the hafnium platinum selenide HfPtSe4 [P2/m, No. 10] ((100) biaxial strain, ε = -0.5%) was studied in r2SCAN+D3(BJ), where its unit cell dimension a equals 6.094 Å, its unit-cell edge length b equals 3.723 Å, its c-axis lattice parameter equals 6.163 Å, its crystal density equals 8.191 g/cm³, its mean NN distance equals 2.563 Å and its distance from hafnium to the closest atom in its first coordination shell equals 2.652 Å.
In7AlP7As [Pm] was studied in PBEsol, where its CBM effective mass equals 0.05 m0.
cubic Cs3AlF6 [Fm-3m] (+1% uniaxial strain along [110], other dimensions held) was studied in r2SCAN, where its theoretical Eg^dir equals 7.320 eV.
Within GFN1-xTB (tight binding), Pt [Fm-3m] is found to have a mean atomic volume of 17.3 Å^3/atom. As measured, Pt (Fm-3m) has a volume of 15.09 Å³/atom (diffraction).
Within r2SCAN, Al5B2As7 [R3m] is found to have a mean atomic volume of 20.3 Å^3/atom.
Within PBE, ordered Ba0.5Sr0.5RuO3 [Amm2, No. 38] is found to have an electronic DOS in a window of about ±0.2 eV centered on the Fermi energy of 0.616 states/eV per atom, a near-EF spin polarization of -8.83 % and a max. atomic spin moment ms of 0.300 μ_B.
the barium zirconium tin oxide Ba2ZrSnO6 [P4/mmm, No. 123] was studied in rigid-ion Morse (force field), where its mean atomic volume equals 14.4 Å^3/atom.
the magnesium copper oxide Mg3CuO4 [Cm, No. 8] was studied in LDA, where its electronic DOS in a window of about ±0.4 eV centered on the Fermi energy equals 0.235 states/eV per atom.